Calculated properties

In experiments on unstrained MnPS3 (monoclinic layered, antiferromagnetic, C2/m), the ordered moment is 4.43 μB (for Mn, neutron powder diffraction). With LDA, we obtain for MnPS$_{3}$ (C2/m, monoclinic) (-1% (001) biaxial strain) a maximum atom-resolved spin moment of 3.828 μB, a strain energy of 2.033 meV per atom and a mean in-plane normal stress in the tension-positive convention of -1.516 GPa.
With revPBE, we obtain for CsCrP2Se7 (C2) a maximum atom-resolved spin moment of 2.700 μB.
With PBE, we obtain for MgCr$_{6}$Ge$_{6}$ (P6/mmm, hexagonal) a maximum atom-resolved spin moment of 0.020 μB.
Calculations on MnFe$_{2}$Al (I4/mmm, tetragonal) (3 GPa) with PBEsol yield a maximum atom-resolved spin moment of 2.125 μB.